DFT results

Formula; Symmetry; Case; Method; Remark; Result; observed
ZrSi3C2Ge2; P3m1, No. 156; at 5 GPa; GGA-PBEsol; -; calculated band gap 0.00 eV; -
Ge3Si3N8; R3; +1.6% biaxial strain in the (0001) plane, other dimensions held; DFT-LDA; -; CBM effective mass 0.37 mₑ; -
InGaTe2; P-6m2; -; MACE-MPA-0+D3(BJ) (machine-learned potential); -; softest optical mode frequency at q = 0 (negative if unstable) 18.25 cm⁻¹; -
rutile TiO2; -; -; GGA-PBEsol; -; "Hill shear modulus 110.5 GPa; polycrystalline Young's modulus (Hill) 285.6 GPa; c11 278.0 GPa; c12 199.2 GPa; c13 163.3 GPa"; shear modulus 110 GPa (rutile, 298 K), Young's modulus 283 GPa (rutile, ceramic), C11 271.43 GPa (rutile, single crystal, 298 K), C12 176 GPa (rutile, single crystal, 293 K), C13 149.57 GPa (rutile, single crystal, 298 K)
dhcp Al; -; +2% biaxial strain in the (0001) plane; GGA-PBEsol; without LO-TO splitting; highest phonon wavenumber at q = 0 (without LO–TO splitting) 335 cm⁻¹; -
Th3Si2; P4/mbm, No. 127; +2% biaxial strain in the (100) plane; SevenNet-l3i5 (machine-learned potential); -; V/N 26.2 A^3/atom; unstrained Th3Si2 (P4/mbm): volume 25.50 Å³/atom (diffraction)
AlGa2InO6; R3, No. 146; R3 order with 46% unlike pairs; r2SCAN meta-GGA; -; calculated band gap 3.40 eV; -
W2IrAg; Pmm2; at 3 GPa; GGA-PBEsol; -; calculated band gap 0.00 eV; -
Zr3HfO8; P-4m2; +2% biaxial strain in the (001) plane; GGA-PBE; doubtful; directionally averaged hole effective mass (harmonic mean) 1.384 mₑ; -
Mn2GaAlSn2; P4mm; no spin; GGA-PBEsol; doubtful: it includes the strain energy of another functional's geometry; E − E_FM (FM-initialized reference) 211.7 meV per Mn atom; -
PdCdO2; P4/mmm, No. 123; -; GGA-PBEsol; -; V/N 12.2 A^3/atom; -
Mo6PbSe4S4; P-1; -; PET-OMat-S (machine-learned potential); without LO-TO splitting; highest phonon wavenumber at q = 0 (without LO–TO splitting) 408 cm⁻¹; -